Simulation summary

Task: estimate the DFT-LDA result for tetragonal Ca5LaAg4Ga2 in No. 123 (middle pair) (remark: doubtful: it includes the strain energy of another functional's geometry).
Answer: E_int of the pair (< 0 for attraction) 0.018 eV

Task: estimate the DFT (PBEsol) result for a neutral tin-on-germanium antisite (Sn_Ge) (site 7 of 9) in monoclinic Sn5Ge9Si2 in No. 8 (48-atom cell, from the pure elements) (remark: doubtful: it relaxed to a cell whose proportions differ from the given one's by over 8%).
Answer: ΔEf 0.00 eV

Task: estimate the DFT (PBEsol) result for the (110) facet of monoclinic Ba3Ga2 in No. 15 (6.1 Å film).
Answer: surface energy 0.36 J/m²

Task: estimate the mBEEF result for tantalum incorporated on the titanium sublattice (Ta_Ti) in hexagonal Ti3Rh2In3 in No. 189 (1 in 9) (remark: doubtful: it includes the strain energy of another functional's geometry).
Answer: ΔE_sub 1.12 eV

Q: What does DFT-LDA give for Sn substituting for Al (next to 4 As) in InAl3As3Sb in Pm (1 in 12) (remark: doubtful: it includes the strain energy of another functional's geometry)?
A: The ΔE_sub is 1.54 eV.

Task: estimate the HSE06 hybrid DFT result for the (110) facet of tetragonal Ti5Ru4Zn in No. 123 (8.6 Å film).
Answer: computed bandgap energy 0.00 eV

Task: estimate the DFT (PBEsol) result for the (010) facet of orthorhombic Ca2SiS4 in No. 70 (11.9 Å film).
Answer: valence band maximum below the vacuum level 5.95 eV

Task: estimate the DFT (PBEsol) result for cubic DyPd2Sn in No. 225.
Answer: volume 18.7 A^3/atom
Measurements on it find a volume of 18.97 Å³/atom (diffraction).

Task: estimate the PBEsol+DMFT result for the (100) facet of tetragonal Co2Ni in No. 139 (3.7 Å film).
Answer: largest persistent d-electron local moment in the paramagnet 1.404 μB, largest instantaneous d-electron local moment 1.807 μB and quasiparticle mass enhancement 1/Z 3.702

Task: estimate the r2SCAN meta-GGA result for the (101) facet of tetragonal CaPd4Sn2 in No. 140 (5.8 Å film).
Answer: mean NN distance 2.692 Å, film thickness (nucleus to nucleus) 5.150 Å and minimum distance between any two atoms 2.632 Å

Task: estimate the SOGGA result for tetragonal La5In3 in No. 140.
Answer: DOS near EF (about ±0.4 eV) 1.251 states/eV per atom

Q: What does r2SCAN meta-GGA give for tetragonal Ag5Ga4 in No. 139?
A: The length of lattice vector a is 10.02 Å, the unit cell dimension c is 3.106 Å, the mass density is 8.721 g/cm3, the mean NN distance is 2.817 Å and the minimum distance between any two atoms is 2.815 Å.

Q: What does r2SCAN meta-GGA give for tetragonal Ca2Au2Zn in No. 127?
A: The DOS near EF (about ±0.2 eV) is 0.520 states/eV per atom.

Task: estimate the HSE06+BSE result for AlInS2 in Pmn21.
Answer: RI at 589 nm (incl. excitons) 3.239

Task: estimate the rVV10 result for a sheet of CuSe2Cl in P21/c (1 layer).
Answer: cleavage energy Ecl 0.35 J/m²

Q: What does GLLB-SC give for an ultrathin sheet of monoclinic WMoS2Te2 in No. 6 (2 layers)?
A: The computed bandgap energy is 1.02 eV.

Task: estimate the WC result for La substituting for Ba in BaZn2 in Imma (1 in 8).
Answer: DOS near EF (about ±0.4 eV) 0.680 states/eV per atom

Task: estimate the r2SCAN meta-GGA result for triclinic SnGe in No. 2.
Answer: length of lattice vector a 4.335 Å, unit-cell parameter b 7.516 Å and unit cell dimension c 11.39 Å

Q: What does BEEF-vdW give for cadmium incorporated on the cobalt sublattice (Cd_Co) in B2 CoSi (1 in 16)?
A: The DOS near EF (about ±0.4 eV) is 0.663 states/eV per atom, the near-EF spin polarization is -34.96 %, the total magnetization of the cell is 6.737 μB and the maximum local spin moment is 0.641 μB.

Task: estimate the SCAN+rVV10 result for trigonal HfZrMoS6 in No. 149.
Answer: volume 20.5 A^3/atom

Task: estimate the HSE06 hybrid DFT result for the (111) facet of cubic Hf6Zr2N in No. 225 (20.6 Å film) (remark: doubtful: it includes the strain energy of another functional's geometry).
Answer: surface energy 1.90 J/m²

Q: What does HSE06 hybrid DFT give for tetragonal Co2NiAl3 in No. 123 (remark: doubtful: it includes the strain energy of another functional's geometry)?
A: The formation enthalpy is -0.52 eV/atom.

Task: estimate the HSE06 hybrid DFT result for monoclinic Fe4CoPt3 in No. 12.
Answer: DOS near EF (about ±0.4 eV) 0.310 states/eV per atom, near-EF spin polarization -35.10 % and maximum local spin moment 3.554 μB

Task: estimate the HISS result for the (11-20) surface of In5As2Sb3 in R-3m (8.2 Å film) (remark: doubtful).
Answer: DOS near EF (about ±0.2 eV) 0.308 states/eV per atom

Task: estimate the HISS result for the (010) facet of monoclinic Be2Zn3SSe4 in No. 8 (7.6 Å film).
Answer: computed bandgap energy 4.04 eV

Task: estimate the DFT-LDA result for a neutral vacancy on the sulfur sublattice (V_S) (site 3 of 4) in trigonal W2S2SeTe in No. 156 (36-atom cell).
Answer: total magnetization of the cell 0.000 μB and maximum local spin moment 0.000 μB

Task: estimate the HISS result for the (11-20) facet of rhombohedral RbLi2BiCl6 in No. 148 (13.1 Å film) (remark: doubtful: the cells may differ in a second way, such as a distortion that only some of them made, so their differences needn't come from the stated change).
Answer: CBM depth below vacuum 3.27 eV

Task: estimate the mBEEF result for Ti3MoFe2 in P4/mmm.
Answer: DOS near EF (about ±0.4 eV) 0.626 states/eV per atom

Q: What does HSEsol give for chlorine incorporated on the oxygen sublattice (Cl_O) in a sheet of NiO2 (1 in 24)?
A: The total magnetization of the cell is 1 μB.

Q: What does SCAN give for oxygen incorporated on the phosphorus sublattice (O_P) in B8 AlP (1 in 24) (remark: doubtful: it includes the strain energy of another functional's geometry)?
A: The ΔE_sub is -3.27 eV.

Q: What does r²SCAN+rVV10 give for tetragonal YFe4As2 in No. 136?
A: The DOS near EF (about ±0.4 eV) is 0.482 states/eV per atom, the near-EF spin polarization is -55.42 % and the maximum local spin moment is 2.796 μB.

Task: estimate the r2SCAN meta-GGA result for the (100) facet of tetragonal HfPdCuSi2 in No. 119 (7.5 Å film).
Answer: computed bandgap energy 0.00 eV